Relaxed structures from a DFT study of B on O's site in PbZrO3 (Pbam)

They can include metastable forms and reference structures, such as a clean host or a free molecule. Learned potentials proposed many of the starting structures, and made any amorphous part.

A periodic cell (BO47Pb16Zr16, charge -4, atomic moments summing to 0.6 μB), relaxed in r2SCAN with forces of up to 0.12 eV/Å left:
80
Lattice="-5.9157 0 8.2202 5.9157 0 8.2202 0 11.8259 0" pbc="T T T"
O 0.288 2.708 1.976
Zr 1.395 4.475 2.035
Zr -1.422 7.377 2.022
O -0.173 5.728 2.186
O 0.082 8.785 2.347
Zr 1.394 10.448 2.318
O -0.078 11.789 2.52
Pb 1.155 1.638 4.059
O -1.311 1.894 4.107
O 1.617 4.084 4.104
Pb -1.813 4.546 4.122
O -1.735 7.573 4.064
O 1.936 9.978 4.257
Pb -1.536 10.102 4.33
Pb 1.596 7.557 4.375
O -3.03 0.139 5.839
O -0.066 5.839 5.924
O 2.926 5.865 5.878
O 0.055 8.783 5.926
O -0.036 11.768 5.903
O -2.965 5.887 5.952
Zr -1.538 1.479 6.127
O 2.918 0.07 6.178
Zr 4.37 1.487 6.157
Zr 1.411 4.481 6.161
Zr -1.498 7.364 6.188
O -2.762 9.043 6.189
Zr 1.479 10.425 6.223
O -2.736 3.124 6.338
O 0.211 2.787 6.38
O 3.129 3.078 6.371
O 2.842 8.673 6.415
O -1.319 1.291 8.218
O 4.801 1.262 8.222
Pb -4.616 1.367 8.227
Pb 1.144 1.611 8.216
Pb -1.858 4.367 8.216
Pb 4.133 4.448 8.215
O -4.235 4.566 8.219
O 1.693 4.608 8.219
O 4.039 6.865 8.22
O -1.457 7.235 8.218
Pb 1.705 7.667 8.224
Pb -4.645 8.039 8.228
O 1.327 10.197 8.219
Pb -2.103 10.319 8.219
Pb 4.911 10.411 8.207
B -4.546 10.488 8.223
O 2.857 8.682 10.028
O 0.213 2.786 10.058
O -2.73 3.131 10.099
O 3.138 3.086 10.072
Zr -1.496 7.364 10.248
O -2.751 9.046 10.246
Zr 1.475 10.426 10.216
O 2.914 0.074 10.265
Zr -1.538 1.479 10.311
Zr 4.368 1.484 10.282
Zr 1.41 4.479 10.275
O -0.071 5.832 10.513
O -2.971 5.891 10.486
O 0.066 8.773 10.496
O -0.036 11.771 10.529
O -3.037 0.148 10.593
O 2.913 5.881 10.563
Pb 1.618 7.543 12.053
Pb -1.529 10.091 12.113
O 1.911 9.976 12.184
O -1.317 1.893 12.331
O 1.618 4.089 12.332
Pb -1.81 4.544 12.303
Pb 1.153 1.635 12.385
O -1.729 7.581 12.373
O -0.063 11.807 13.919
O 0.035 8.821 14.143
Zr 1.394 10.446 14.126
O -0.161 5.743 14.248
Zr 1.395 4.476 14.402
Zr -1.434 7.37 14.412
O 0.277 2.722 14.462

A periodic cell (BO47Pb16Zr16, charge -3), relaxed in r2SCAN:
80
Lattice="-5.9157 0 8.2202 5.9157 0 8.2202 0 11.8259 0" pbc="T T T"
O 0.036 2.985 1.843
O -0.014 8.814 1.822
Zr 1.414 4.448 2.06
Zr -1.413 7.378 2.065
O -0.017 5.897 2.177
B -0.014 11.818 2.226
Pb 1.115 1.308 3.946
Pb -1.809 4.496 4.049
Pb -1.122 10.506 3.966
O -1.534 1.942 4.147
O 1.589 4.209 4.106
Pb 1.827 7.321 4.095
O -1.584 7.624 4.107
O 1.517 9.888 4.148
O 0.003 0.003 5.718
O -2.963 5.91 5.809
O 2.985 5.9 5.809
O -2.949 0.019 6.002
O 2.958 11.795 6.003
O 0.022 5.93 6.059
Zr -1.564 1.504 6.172
Zr 4.344 1.469 6.172
Zr 1.39 4.42 6.152
Zr -1.388 7.397 6.155
Zr 1.561 10.319 6.174
Zr -4.342 10.356 6.175
O 3.107 3.124 6.289
O -3.114 8.692 6.291
O -2.794 3.111 6.445
O 2.773 8.687 6.418
O 0.096 2.877 6.474
O -0.112 8.962 6.477
O -1.138 1.062 8.21
Pb 1.209 1.503 8.183
O 4.459 1.494 8.203
Pb 4.208 4.327 8.175
Pb -1.81 4.404 8.243
O -4.171 4.806 8.213
O 1.769 4.782 8.201
O -1.759 7.04 8.201
O 4.171 7.02 8.213
Pb 1.808 7.414 8.246
Pb -4.205 7.509 8.193
O -4.458 10.337 8.203
Pb -1.209 10.307 8.197
O 1.141 10.76 8.21
Pb -4.825 1.343 8.654
Pb 4.808 10.465 8.658
O 0.177 2.816 10.019
O -2.915 2.918 9.981
O 2.944 8.935 9.976
O -0.146 8.981 10.007
O 3.178 3.352 10.07
O -3.139 8.508 10.056
Zr -1.494 1.449 10.282
Zr 4.202 1.567 10.325
Zr 1.409 4.472 10.264
Zr -1.404 7.347 10.266
Zr -4.212 10.254 10.329
Zr 1.492 10.371 10.287
O 2.735 0.184 10.364
O -0.009 5.896 10.405
O -2.771 11.67 10.372
O -2.875 5.799 10.605
O 2.858 6.045 10.606
O -0.013 11.811 10.695
O -1.358 1.792 12.306
O 1.665 4.114 12.316
O -1.652 7.703 12.318
O 1.363 10.028 12.308
Pb 1.123 1.49 12.44
Pb -1.806 4.442 12.458
Pb 1.802 7.373 12.477
Pb -1.126 10.338 12.454
O 0 11.824 14.085
O 0.011 5.918 14.189
O 0.089 2.887 14.41
Zr 1.412 4.407 14.4
Zr -1.401 7.412 14.403
O -0.095 8.945 14.414

A periodic cell (BO47Pb16Zr16, charge -1), relaxed in r2SCAN with forces of up to 0.16 eV/Å left:
80
Lattice="-5.9157 0 8.2202 5.9157 0 8.2202 0 11.8259 0" pbc="T T T"
O -0.154 9.012 1.921
Zr -1.398 7.391 2.045
B 0.679 0.827 2.133
O 0.283 2.214 2.069
Zr 1.488 4.44 2.095
O -0.078 5.782 2.143
Pb -1.073 10.643 3.938
Pb 1.753 7.588 4.033
O -1.669 1.605 4.109
O 1.514 4.087 4.107
Pb -1.832 4.602 4.138
O -1.619 7.567 4.075
O 1.513 10.034 4.121
Pb 1.504 1.381 4.416
O 0.028 0.012 5.795
O -3.009 5.872 5.769
O 2.922 5.889 5.819
O -0.132 5.835 6.046
Zr -1.529 1.502 6.131
Zr 1.343 4.475 6.139
Zr -1.428 7.444 6.146
Zr -4.373 10.335 6.113
O 2.939 11.821 6.057
O -2.981 0.02 6.228
Zr 4.368 1.472 6.215
O -3.138 8.682 6.189
Zr 1.525 10.309 6.209
O 3.153 3.165 6.286
O -0.076 8.912 6.291
O -2.801 3.095 6.398
O 2.776 8.699 6.396
O 0.093 2.854 6.469
Pb -4.511 1.388 7.992
O -1.226 1.076 8.212
O 4.478 1.455 8.229
Pb -1.822 4.356 8.213
Pb 4.083 4.436 8.161
O -4.296 4.617 8.219
O 1.746 4.789 8.211
O 4.105 7.01 8.224
O -1.784 7.195 8.209
Pb 1.729 7.441 8.224
O -4.349 10.176 8.218
O 1.162 10.593 8.22
Pb 1.13 1.491 8.337
Pb -4.249 7.739 8.255
Pb -1.37 10.397 8.261
Pb 4.848 10.629 8.389
O -2.88 2.94 9.962
O 0.033 2.925 10
O 2.976 3.092 10.053
O 2.707 8.648 10.105
Zr -1.486 7.392 10.246
O -3.221 8.618 10.215
O -0.285 9.097 10.194
Zr -1.53 1.441 10.28
Zr 4.165 1.54 10.279
Zr 1.347 4.507 10.284
Zr 1.519 10.371 10.253
Zr -4.349 10.539 10.291
O -2.407 11.361 10.317
O 3.156 11.618 10.257
O 0.281 0.228 10.434
O 0.01 6.016 10.413
O -2.957 5.792 10.551
O 2.938 5.879 10.638
Pb -1.269 10.236 12.185
O -1.359 1.577 12.316
O 1.565 4.06 12.304
Pb 1.829 7.461 12.292
O -1.704 7.732 12.34
O 1.301 10.172 12.306
Pb 1.147 1.64 12.404
Pb -1.767 4.504 12.587
O -0.149 5.826 14.191
O 0.107 2.849 14.339
Zr 1.376 4.488 14.405
Zr -1.444 7.445 14.409
O 0.047 0.018 14.528
O -0.088 8.908 14.564

A periodic cell (BO47Pb16Zr16, charge +1), relaxed in r2SCAN with forces of up to 0.15 eV/Å left:
80
Lattice="-5.9157 0 8.2202 5.9157 0 8.2202 0 11.8259 0" pbc="T T T"
O -0.189 8.95 1.816
O 0.247 2.699 1.879
Zr 1.429 4.422 2.007
O -0.049 5.835 2.163
Pb -1.288 10.339 3.656
Pb 1.888 1.602 3.871
O 1.576 4.096 4.09
Pb -1.76 4.681 4.147
Pb 1.749 7.313 4.058
O -1.618 7.522 4.076
O 1.411 9.966 4.067
O -1.334 1.572 4.177
B -0.175 0.743 4.316
O -0.17 11.819 5.539
O -3.013 5.909 5.791
O 2.886 5.935 5.783
O 2.871 0.082 5.962
O -0.075 5.859 5.991
Zr 1.368 4.418 6.143
Zr -1.416 7.444 6.149
Zr 1.52 10.336 6.078
O -3.093 0.116 6.237
Zr 4.416 1.457 6.154
Zr -4.368 10.366 6.16
Zr -1.612 1.537 6.344
O 3.169 3.112 6.311
O -2.825 3.099 6.426
O -3.129 8.729 6.36
O 2.814 8.806 6.418
O -0.087 8.934 6.444
O 0.111 2.831 6.515
Pb -4.601 1.477 8.146
Pb 4.14 4.47 8.127
Pb -4.198 7.399 8.133
Pb 4.704 10.317 8.107
O 4.744 1.119 8.232
Pb 1.257 1.567 8.241
Pb -1.707 4.468 8.21
O 1.782 4.727 8.199
O -4.192 4.808 8.196
O -1.797 7.048 8.196
O 4.099 7.003 8.183
Pb 1.695 7.485 8.171
O 1.155 10.724 8.162
O -1.153 1.058 8.259
Pb -1.223 10.313 8.269
O -4.785 10.675 8.252
O -2.728 3.129 9.896
O 0.184 2.804 9.988
O -3.168 8.665 9.997
O -0.173 8.971 10.029
O 3.1 3.015 10.06
O 2.746 8.701 10.062
Zr 4.396 1.56 10.21
Zr 4.481 7.335 10.21
Zr 1.526 10.409 10.219
Zr -1.509 1.506 10.341
Zr 1.404 4.45 10.272
Zr -1.43 7.365 10.253
Zr -4.31 10.258 10.259
O -2.932 11.74 10.287
O 3.043 11.772 10.341
O -0.048 5.87 10.368
O -2.993 5.897 10.641
O 2.943 5.86 10.623
O -0.016 11.779 10.578
O 1.551 4.042 12.319
Pb 1.825 7.496 12.266
O -1.659 7.717 12.303
O 1.326 10.038 12.316
Pb -1.106 10.366 12.296
Pb 1.27 1.575 12.388
O -1.01 1.815 12.357
Pb -1.802 4.503 12.384
O -0.093 11.703 14.117
O -0.147 5.809 14.246
Zr -1.455 7.402 14.343
Zr 1.39 4.467 14.367
O 0.249 2.746 14.623
O -0.119 8.914 14.619

A periodic cell (BO47Pb16Zr16, charge +3), relaxed in r2SCAN with forces of up to 0.17 eV/Å left:
80
Lattice="-5.9157 0 8.2202 5.9157 0 8.2202 0 11.8259 0" pbc="T T T"
O 0.25 2.675 1.942
O -0.295 9.166 1.945
Zr 1.409 4.444 2.026
Zr -1.42 7.344 1.999
O 0.012 5.919 2.18
Pb 1.802 1.621 3.774
Pb -1.577 10.096 3.767
O -1.351 1.486 4.14
O 1.641 4.132 4.101
Pb 1.781 7.328 4.149
O -1.623 7.66 4.086
O 1.498 9.937 4.07
B -0.388 0.474 4.199
Pb -1.81 4.608 4.165
O -0.048 0.065 5.489
O -2.971 5.916 5.773
O 2.976 5.886 5.825
O -0.02 5.904 5.99
O 2.946 0 6.054
Zr 1.394 4.427 6.149
Zr 1.532 10.319 6.071
O -3.026 0.087 6.165
Zr 4.382 1.46 6.165
Zr -1.416 7.406 6.152
Zr -4.369 10.364 6.184
Zr -1.582 1.555 6.312
O -2.793 3.113 6.383
O 3.108 3.055 6.429
O -3.122 8.745 6.411
O 2.763 8.731 6.374
O -0.168 9.009 6.394
O 0.136 2.834 6.475
Pb -4.61 1.467 8.14
Pb 4.141 4.49 8.082
Pb -4.163 7.37 8.121
Pb 4.633 10.321 8.117
O -1.132 1.033 8.212
O 4.804 1.083 8.242
Pb 1.317 1.57 8.155
O -4.156 4.745 8.209
O 1.796 4.809 8.208
O -1.785 7.013 8.196
O 4.138 7.088 8.201
Pb 1.716 7.442 8.19
Pb -1.233 10.246 8.186
O 1.145 10.728 8.154
Pb -1.736 4.48 8.28
O -4.826 10.728 8.27
O -3.125 8.731 9.948
O 0.16 2.85 9.961
O 3.101 3.023 10.007
O -0.158 8.988 10.016
O -2.802 3.021 10.116
O 2.766 8.725 10.124
Zr -1.417 1.469 10.234
Zr 4.363 1.555 10.182
Zr 1.503 10.392 10.192
Zr 1.422 4.448 10.267
Zr -1.415 7.378 10.26
Zr -4.316 10.245 10.286
O 3.144 11.688 10.323
O -3.068 0.084 10.386
O 0.01 5.918 10.385
O 0.036 0.001 10.64
O -2.937 5.864 10.582
O 2.997 5.89 10.637
Pb 1.764 7.431 12.246
O -1.349 1.772 12.325
O 1.614 4.089 12.309
Pb -1.786 4.5 12.289
O -1.653 7.705 12.298
O 1.411 10.059 12.322
Pb -1.113 10.354 12.369
Pb 1.176 1.475 12.451
O -0.01 11.808 14.031
O -0.03 5.902 14.292
Zr -1.426 7.399 14.347
Zr 1.398 4.451 14.356
O 0.208 2.773 14.549
O -0.172 9.013 14.543

A periodic cell (BO47Pb16Zr16, charge -2, atomic moments summing to 0.6 μB), relaxed in r2SCAN:
80
Lattice="-5.9157 0 8.2202 5.9157 0 8.2202 0 11.8259 0" pbc="T T T"
O 0.038 3.003 1.789
O -0.011 8.802 1.774
Zr 1.421 4.461 2.064
Zr -1.415 7.366 2.069
O -0.014 5.897 2.196
B -0.011 11.818 2.223
Pb 1.122 1.348 4.026
Pb -1.126 10.468 4.046
O -1.424 1.938 4.141
O 1.581 4.167 4.107
Pb -1.802 4.512 4.09
Pb 1.815 7.306 4.126
O -1.574 7.663 4.108
O 1.425 9.893 4.142
O 0.005 0.002 5.729
O -2.958 5.917 5.801
O 2.979 5.898 5.8
O -2.944 0.022 5.98
O 0.018 5.923 6.037
O 2.955 11.799 5.981
Zr -1.561 1.503 6.178
Zr 4.343 1.464 6.172
Zr 1.397 4.421 6.163
Zr -1.389 7.398 6.166
Zr 1.564 10.324 6.178
Zr -4.337 10.363 6.174
O 3.126 3.128 6.286
O -3.123 8.692 6.289
O -2.777 3.12 6.428
O 2.768 8.69 6.409
O 0.127 2.855 6.477
O -0.13 8.98 6.478
O -1.155 1.078 8.214
Pb 1.191 1.521 8.216
O 4.487 1.456 8.202
Pb 4.203 4.351 8.171
O -4.157 4.812 8.215
O 1.77 4.768 8.21
O 4.163 7.014 8.213
O -1.756 7.052 8.211
Pb -4.195 7.487 8.183
Pb -1.183 10.294 8.23
O -4.486 10.377 8.204
O 1.165 10.747 8.212
Pb -1.795 4.396 8.257
Pb 1.802 7.43 8.264
Pb -4.825 1.389 8.593
Pb 4.819 10.423 8.594
O 0.158 2.826 10.023
O -2.898 2.951 9.987
O 2.93 8.9 9.979
O -0.122 8.972 10.012
O 3.146 3.281 10.073
O -3.105 8.58 10.056
Zr -1.52 1.439 10.287
Zr 4.241 1.612 10.313
Zr 1.398 4.468 10.277
Zr -1.39 7.354 10.279
Zr -4.241 10.213 10.319
Zr 1.524 10.386 10.289
O 2.847 0.127 10.408
O -0.009 5.897 10.411
O -2.872 11.725 10.408
O -2.894 5.836 10.62
O 2.879 6.011 10.618
O -0.01 11.812 10.644
O -1.335 1.793 12.31
O 1.653 4.105 12.325
O -1.641 7.717 12.325
O 1.343 10.027 12.311
Pb 1.114 1.507 12.439
Pb -1.807 4.432 12.448
Pb -1.108 10.326 12.448
Pb 1.807 7.386 12.466
O 0.003 -0.001 14.092
O 0.009 5.917 14.21
O 0.115 2.867 14.448
Zr 1.413 4.412 14.403
Zr -1.402 7.412 14.403
O -0.111 8.961 14.451

A periodic cell (BO47Pb16Zr16, atomic moments summing to 0.6 μB), relaxed in r2SCAN with forces of up to 0.27 eV/Å left:
80
Lattice="-5.9157 0 8.2202 5.9157 0 8.2202 0 11.8259 0" pbc="T T T"
O 0.291 8.447 1.668
O 0.278 2.636 1.934
Zr 1.411 4.44 2.043
Zr -1.395 7.394 1.998
O -0.24 5.635 2.164
Pb -1.239 10.379 3.358
Pb 1.727 1.547 3.828
O 1.325 10.058 4.007
O 1.547 4.132 4.109
Pb -1.689 4.761 4.059
O -1.59 7.388 4.08
Pb 1.766 7.32 4.159
B -0.493 0.593 4.339
O -1.423 1.681 4.276
O -0.119 0.15 5.651
O -3.047 5.937 5.832
O 2.903 5.93 5.779
O 2.88 0.063 5.905
O -0.029 5.898 6.015
Zr 1.504 10.345 6.061
Zr -4.347 10.375 6.138
O -3.093 0.164 6.245
Zr 4.384 1.451 6.16
Zr 1.381 4.432 6.172
Zr -1.405 7.446 6.163
O 3.169 3.114 6.287
O -3.06 8.78 6.297
O 2.761 8.761 6.285
Zr -1.628 1.603 6.399
O -0.093 8.962 6.444
O -2.876 3.128 6.539
O 0.09 2.897 6.557
Pb -4.591 1.501 8.135
O 1.18 10.762 8.128
O 4.704 1.155 8.241
Pb 1.289 1.548 8.218
Pb 4.178 4.511 8.19
O 1.802 4.705 8.22
O -4.274 4.766 8.227
O -1.734 7.017 8.183
O 4.142 6.992 8.179
Pb -4.214 7.395 8.167
Pb 1.697 7.479 8.207
Pb -1.188 10.284 8.249
O -4.719 10.65 8.2
O -1.137 1.066 8.283
Pb -1.722 4.511 8.273
Pb 4.719 10.482 8.434
O 2.819 8.733 9.942
O -2.912 8.838 9.893
O -0.029 8.844 9.906
O 0.24 2.725 10.023
O -2.753 3.099 10.01
O 3.169 3.058 10.113
Zr -4.279 10.225 10.199
Zr 1.496 10.378 10.221
O 2.926 0.037 10.32
O -3.109 0.097 10.342
Zr -1.48 1.484 10.303
Zr 4.408 1.545 10.27
Zr 1.418 4.441 10.292
O -0.112 5.77 10.336
Zr -1.404 7.36 10.258
O 2.886 5.89 10.599
O -3.08 5.973 10.555
O -0.141 11.652 10.556
O -1.169 1.797 12.332
O 1.514 4.051 12.333
O -1.64 7.675 12.286
O 1.344 10.042 12.281
Pb 1.227 1.588 12.434
Pb -1.788 4.499 12.444
Pb 1.823 7.474 12.374
Pb -1.121 10.369 12.416
O -0.049 11.759 14.036
O -0.163 5.798 14.222
Zr 1.392 4.48 14.373
Zr -1.426 7.435 14.365
O -0.027 8.866 14.484
O 0.232 2.731 14.572

A periodic cell (BO47Pb16Zr16, charge +2, atomic moments summing to 0.6 μB), relaxed in r2SCAN with forces of up to 0.19 eV/Å left:
80
Lattice="-5.9157 0 8.2202 5.9157 0 8.2202 0 11.8259 0" pbc="T T T"
O 0.242 2.698 1.905
O -0.271 9.093 1.887
Zr 1.42 4.429 2.023
Zr -1.428 7.344 2
O -0.008 5.892 2.165
Pb -1.421 10.212 3.758
Pb 1.818 1.607 3.89
O 1.588 4.147 4.101
Pb 1.761 7.29 4.098
O -1.615 7.593 4.085
O 1.392 9.949 4.072
B -0.293 0.601 4.215
O -1.366 1.538 4.157
Pb -1.783 4.635 4.164
O -0.13 0.017 5.516
O -3 5.914 5.782
O 2.913 5.931 5.8
O 2.878 0.071 5.99
O -0.059 5.871 6.007
Zr 1.523 10.328 6.074
O -3.072 0.106 6.213
Zr 4.402 1.454 6.161
Zr 1.381 4.426 6.158
Zr -1.423 7.419 6.155
Zr -4.376 10.365 6.179
Zr -1.588 1.535 6.32
O -2.79 3.11 6.41
O 3.176 3.117 6.351
O -3.123 8.742 6.399
O 2.807 8.79 6.4
O -0.132 8.968 6.434
O 0.153 2.807 6.476
Pb -4.592 1.473 8.147
Pb 4.158 4.484 8.118
Pb -4.178 7.392 8.137
Pb 4.666 10.315 8.089
O -1.133 1.053 8.238
O 4.773 1.108 8.236
Pb 1.291 1.554 8.205
O -4.166 4.779 8.205
O 1.801 4.763 8.21
O -1.797 7.032 8.205
O 4.114 7.036 8.196
Pb 1.706 7.461 8.178
Pb -1.214 10.264 8.233
O 1.153 10.725 8.157
Pb -1.724 4.462 8.251
O -4.812 10.715 8.281
O 0.186 2.821 9.974
O 3.103 3.019 10.044
O -2.754 3.085 10.007
O -3.133 8.727 9.982
O -0.163 8.974 10.02
O 2.736 8.689 10.089
Zr 4.377 1.559 10.201
Zr 1.527 10.397 10.208
Zr -1.452 1.489 10.281
Zr 1.42 4.448 10.273
Zr -1.416 7.364 10.265
Zr -4.315 10.254 10.286
O 3.109 11.711 10.323
O -3.036 0.044 10.393
O -0.005 5.898 10.378
O -2.971 5.898 10.621
O 2.978 5.869 10.64
O -0.002 11.782 10.587
Pb 1.794 7.473 12.247
O -1.134 1.792 12.336
O 1.587 4.05 12.319
O -1.639 7.713 12.306
O 1.354 10.047 12.323
Pb -1.1 10.371 12.302
Pb 1.223 1.558 12.437
Pb -1.797 4.488 12.37
O -0.08 11.724 14.091
O -0.115 5.823 14.274
Zr -1.439 7.402 14.345
Zr 1.4 4.462 14.369
O 0.259 2.733 14.577
O -0.119 8.933 14.621

A periodic cell (BO47Pb16Zr16, charge +5), relaxed in r2SCAN with forces of up to 0.32 eV/Å left:
80
Lattice="-5.9157 0 8.2202 5.9157 0 8.2202 0 11.8259 0" pbc="T T T"
O 0.333 2.631 1.897
Zr 1.405 4.471 2.034
O -0.02 5.942 2.1
O -0.518 10.973 2.11
O -1.201 1.606 4.062
O 1.576 4.071 4.104
Pb 1.779 7.45 4.087
O -1.3 7.73 4.093
O 1.214 10.019 4.081
Pb 1.217 1.692 4.203
Pb -1.856 4.346 4.175
Pb -1.197 10.181 4.617
O -2.918 5.869 5.736
O 3.044 5.803 5.987
O 3.081 11.733 6.026
Zr 4.404 1.51 6.136
Zr 1.445 4.421 6.149
Zr -1.433 7.297 6.136
Zr 1.596 10.373 6.146
O 0.009 11.749 6.082
Zr -1.51 1.461 6.152
O 0.134 5.996 6.239
O -3.147 8.642 6.25
O 2.736 8.648 6.245
Zr -4.317 10.352 6.154
O -2.896 11.776 6.172
O 0.224 2.765 6.299
O -2.753 3.085 6.268
O 3.076 3 6.421
O -0.19 8.973 6.44
Pb 4.699 10.445 7.694
Pb 1.584 7.346 7.929
Pb -4.648 1.541 8.087
Pb 4.125 4.457 8.064
O 4.786 1.164 8.218
O -1.202 1.275 8.226
Pb 1.198 1.494 8.175
O -4.135 4.662 8.204
O 1.78 4.722 8.242
O -1.843 7.064 8.222
Pb -4.165 7.46 8.208
O -4.714 10.33 8.245
Pb -1.124 10.381 8.156
O 1.328 10.504 8.219
Pb -1.735 4.38 8.256
O 4.183 7.231 8.258
O 0.254 2.755 10.129
O 3.195 3.112 10.093
O -2.695 3.155 10.142
O -0.038 8.842 10.063
Zr 4.443 1.621 10.22
O -3.248 8.697 10.167
O 3.527 9.354 10.228
Zr -1.54 1.479 10.261
Zr 1.389 4.446 10.258
Zr 4.351 7.217 10.331
Zr -1.449 7.343 10.27
Zr 1.383 10.309 10.277
Zr -4.311 10.405 10.283
B 4.054 10.63 10.297
O 3.145 11.684 10.333
O -3.085 0.1 10.367
O -0.147 5.768 10.412
O 0.036 11.776 10.47
O -3.009 5.884 10.604
O 2.856 6.016 10.651
Pb -1.752 4.472 12.157
Pb 1.154 1.597 12.255
O -1.232 1.733 12.321
O 1.655 4.046 12.31
O -1.633 7.636 12.312
O 1.367 10.046 12.315
Pb -1.123 10.255 12.416
Pb 1.519 7.364 12.617
O 0.12 5.99 14.199
O -0.014 11.723 14.208
O -0.166 8.965 14.347
Zr 1.437 4.425 14.384
Zr -1.45 7.336 14.4
O 0.203 2.797 14.563

A periodic cell (BO47Pb16Zr16, charge +4, atomic moments summing to 0.4 μB), relaxed in r2SCAN with forces of up to 0.31 eV/Å left:
80
Lattice="-5.9157 0 8.2202 5.9157 0 8.2202 0 11.8259 0" pbc="T T T"
O 0.37 2.577 1.915
Zr 1.402 4.429 2.031
O -0.533 11.098 2.116
O -0.151 5.746 2.151
Pb 1.602 7.489 3.913
O -1.193 1.62 4.068
O 1.594 4.056 4.103
Pb -1.838 4.407 4.114
O -1.351 7.69 4.115
O 1.241 10.05 4.081
Pb 1.233 1.649 4.2
Pb -1.208 10.152 4.628
O -2.915 5.848 5.75
O 3.079 11.734 6.009
Zr -1.51 1.474 6.143
Zr 4.404 1.507 6.143
Zr 1.441 4.425 6.138
O 3.055 5.774 6.064
Zr -4.314 10.349 6.15
O 0.004 11.742 6.091
O 0.108 5.966 6.202
Zr -1.453 7.292 6.189
O -3.115 8.675 6.244
Zr 1.6 10.365 6.154
O -2.89 11.772 6.163
O 0.216 2.767 6.323
O -2.78 3.053 6.295
O 2.787 8.691 6.285
O 3.057 2.973 6.414
O -0.168 8.958 6.424
Pb 4.704 10.397 7.702
Pb 1.615 7.341 7.917
Pb -4.629 1.532 8.079
Pb 4.122 4.483 8.051
O 4.785 1.198 8.209
O -1.205 1.258 8.231
Pb 1.215 1.526 8.168
Pb -1.735 4.398 8.238
O -4.174 4.601 8.212
O 1.755 4.685 8.244
O -1.804 7.035 8.236
O -4.709 10.373 8.233
Pb -1.129 10.414 8.158
O 1.338 10.52 8.226
O 4.198 7.215 8.258
Pb -4.243 7.511 8.358
O 0.098 8.739 10.046
O 0.279 2.721 10.136
O 3.212 3.12 10.117
O -3.019 8.854 10.116
Zr 4.458 1.614 10.222
O -2.658 3.188 10.154
O 3.569 9.396 10.235
Zr -1.542 1.475 10.262
Zr 1.397 4.453 10.26
Zr 4.403 7.243 10.317
Zr -1.415 7.362 10.266
Zr 1.385 10.302 10.281
Zr -4.321 10.396 10.274
B 4.058 10.686 10.311
O 3.108 11.712 10.348
O -3.15 0.158 10.365
O -0.2 5.696 10.41
O -3.107 5.967 10.549
O -0.052 11.691 10.471
O 2.846 6.039 10.646
Pb -1.758 4.492 12.144
Pb 1.159 1.643 12.284
O -1.243 1.743 12.315
O 1.639 4.045 12.31
O -1.603 7.6 12.301
O 1.37 10.031 12.316
Pb -1.142 10.286 12.426
Pb 1.557 7.375 12.626
O 0.101 5.968 14.203
O -0.028 11.705 14.184
Zr 1.44 4.434 14.387
Zr -1.469 7.33 14.354
O -0.145 8.941 14.383
O 0.216 2.778 14.511

A periodic cell (BO47Pb16Zr16, charge -5), relaxed in r2SCAN with forces of up to 0.10 eV/Å left:
80
Lattice="-5.9157 0 8.2202 5.9157 0 8.2202 0 11.8259 0" pbc="T T T"
O -0.004 2.996 1.757
O 0.012 8.82 1.765
Zr 1.399 4.417 2.012
Zr -1.398 7.407 2.015
B -0.004 -0.001 2.14
O -0.007 5.905 2.175
Pb 1.109 1.313 3.868
Pb -1.104 10.502 3.87
Pb -1.811 4.562 4.033
Pb 1.827 7.256 4.047
O 1.533 4.221 4.091
O -1.536 7.606 4.092
O -1.443 1.941 4.158
O 1.442 9.887 4.158
O 0.001 0 5.764
O -2.996 0.04 5.931
O -2.939 5.912 5.866
O 2.942 5.91 5.873
O 3.001 11.782 5.923
Zr 1.402 4.408 6.148
O 0.002 5.913 6.12
Zr -1.4 7.413 6.148
Zr 4.447 1.421 6.197
Zr -1.582 1.487 6.162
O 3.112 3.099 6.191
O -3.111 8.721 6.199
Zr 1.583 10.337 6.162
Zr -4.439 10.397 6.189
O -2.801 3.113 6.425
O 2.798 8.707 6.421
O 0.081 2.88 6.497
O -0.086 8.949 6.497
Pb 4.205 4.265 8.139
Pb -4.204 7.561 8.145
O -1.239 1.081 8.232
Pb 1.225 1.525 8.16
O 3.985 1.533 8.245
Pb -1.784 4.435 8.18
O 1.764 4.668 8.216
O -4.121 4.81 8.229
O 4.124 7.012 8.23
O -1.762 7.144 8.215
Pb 1.788 7.391 8.183
O -4.004 10.303 8.243
Pb -1.221 10.294 8.167
O 1.241 10.74 8.229
Pb -4.747 1.067 8.513
Pb 4.741 10.764 8.515
O -0.188 9.03 10.05
O 0.198 2.783 10.055
O -2.77 3.097 10.133
O 2.777 8.731 10.117
O 3.163 3.364 10.223
O -3.144 8.479 10.215
Zr -1.539 1.466 10.282
Zr 4.208 1.601 10.323
Zr 1.41 4.476 10.292
O -0.002 5.906 10.282
Zr -1.409 7.344 10.293
Zr -4.215 10.225 10.32
Zr 1.537 10.353 10.286
O 2.701 0.222 10.621
O -2.911 5.844 10.636
O 2.903 5.989 10.644
O -2.706 11.607 10.636
O -0.003 11.819 10.668
Pb 1.201 1.432 12.268
O -1.382 1.851 12.316
O 1.396 9.969 12.315
Pb -1.213 10.397 12.274
O 1.549 4.202 12.359
Pb -1.851 4.313 12.403
Pb 1.852 7.49 12.405
O -1.551 7.615 12.361
O 0.001 11.823 13.695
Zr 1.399 4.41 14.411
O 0.005 5.915 14.375
Zr -1.394 7.413 14.413
O 0.029 2.918 14.612
O -0.03 8.909 14.618
